Calculated properties

RuCoNiAl6 (P-3m1), +2% biaxial strain in the (0001) plane by GGA-PBEsol => volume per atom 16 Å^3/atom
NaCl-type lutetium monotelluride by PBE+D3(BJ) => electronic DOS in a window of about ±0.2 eV centered on the Fermi energy 0.538 states/eV per atom, avg. Fermi velocity vF 8.323 10⁵ m/s
ScYN2 (R-3m), on the lattice of ScInN2 by GGA-PBEsol => computed VBM–CBM gap 0.0 eV
ordered Ge0.5Si0.5O2 (Cmmm) by PBE+D3 => computed Eg (direct) 3.125 eV
SnGeSi2O8 (C2), -0.8% uniaxial strain along [100] by GGA-PBEsol => harmonic mean of the directional hole effective masses 3.401 m0, energy difference ΔE with respect to the unstrained lattice 0.188 meV/atom, uniaxial stress σ (positive in tension) -0.214 GPa
ordered Li4Sr0.5Ca0.5B2O6 (P2/m), +4.5% shear, axes [001] and [010] by GGA-PBE => harmonic mean of the directional hole effective masses 5.865 m0, energy difference ΔE with respect to the unstrained lattice 1.854 meV/atom, τ 1.236 GPa
D03 Fe3Ga, (110)-layered antiferromagnetic order by TPSS (remark: doubtful: it includes the strain energy of another functional's geometry) => E − EFM (reference started ferromagnetic) 114.9 meV per Fe atom
manganese(III) sulfide (Mn2S3) (R-3c) by PET-OMat-S (machine-learned potential) => volume per atom 15 Å^3/atom
Pb3ZrTi2O9 (Cmm2), at 5 GPa by HSE => computed VBM–CBM gap 3.4 eV
La2BiF2Cl (P4mm) by PET-MAD-S 1.6 (machine-learned potential) => formation energy per atom -3.0 eV atom⁻¹
CoCuGaSb (Pmc21), (001) plane strained biaxially by -1% by GGA-PBEsol => electronic DOS in a window of about ±0.2 eV centered on the Fermi energy 0.337 states/eV per atom, energy difference ΔE with respect to the unstrained lattice 0.839 meV/atom, average in-plane stress (tensile positive) -0.829 GPa
CaSrTi2O6 (Fm-3m) by GGA-PBEsol => volume per atom 12 Å^3/atom
ordered Ta0.5Nb0.5N (P3m1), uniaxially strained by -1% along [11-20] by GGA-PBEsol => electronic DOS in a window of about ±0.4 eV centered on the Fermi energy 0.187 states/eV per atom, energy difference ΔE with respect to the unstrained lattice 1.903 meV/atom, uniaxial stress σ (positive in tension) -5.564 GPa
zinc-blende copper(I) bromide by GGA-PBE => lattice parameter a 5.724 angstrom, density 5.081 g/cm^3, mean nearest-neighbour distance 2.478 angstrom, shortest Cu–neighbor distance in the first coordination shell 2.478 angstrom, maximum distance from Cu to its first-shell neighbors 2.478 angstrom [expt.: a = 5.69 Å (γ, cubic), density 5.06 g/cm³ (sphalerite)]
MgAlCH (P4/mmm) by GGA-PBEsol => volume per atom 10 Å^3/atom
ordered Sn0.5Ge0.5Bi2S4, two-dimensional structure by HSE => computed VBM–CBM gap 1.1 eV
SnCO4 (I-4) by GGA-PBE => single-crystal elastic constant C33 43.10 GPa, single-crystal elastic constant C44 21.09 GPa, isotropic Poisson ratio (VRH) 0.309, polycrystalline longitudinal elastic wave velocity vl 3.888 km s⁻¹, transverse wave speed cT in a polycrystalline solid 2.042 km s⁻¹, Debye temperature from elastic wave velocities 288.2 K
Pb2SSe (R-3m), at 2 GPa by optB86b-vdW => computed VBM–CBM gap 0.3 eV [expt.: PbS0.5Se0.5 (alloy, Fm-3m) at ambient pressure: band gap 0.33 eV (300 K)]
WMo3S6Te2 (Imm2), +3% biaxial strain in the (010) plane by PET-OMAD-S+D3(BJ) (machine-learned potential) => volume per atom 19 Å^3/atom
Fe5Co2Pd3 (P4/mmm) by rev-vdW-DF2 => net magnetization 1.9 μ_B/atom
ordered Cd0.2Mg0.8S (R3m) by r²SCAN (remark: doubtful: it includes the strain energy of another functional's geometry) => formation energy per atom -1.5 eV atom⁻¹
Sr2ZrRuO6 (I4/m), uniaxially strained by -2% along [001] by MACE-MPA-0 (machine-learned potential) => volume per atom 13 Å^3/atom
MoSnSi (P3212), (0001) plane strained biaxially by -3% by GGA-PBEsol => volume per atom 16 Å^3/atom
TiSn3Se8 (P2/m), (100) plane strained biaxially by +2.25% by PBE+D3(BJ) => computed VBM–CBM gap 0.0 eV